Benchmark for C20H14N4 (P-1)

### Volume
| source | value | notes |
|---|---|---|
| r²SCAN+rVV10 | 9.54 Å³/atom | calculated |
| HSE06+D3 | 9.898 Å³/atom | calculated |
| r²SCAN+D3(BJ) | 9.617 Å³/atom | calculated |
| PET-OMAD-S+D3(BJ) (machine-learned potential) | 9.325 Å³/atom | calculated |
| lab | 10.10 Å³/atom | 150 K, diffraction |